DFT results

Within PBEsol, cubic SiP$_{2}$ is found to have an a-axis lattice constant of 5.699 Å. Measurements on it find a = 5.681 Å (diffraction).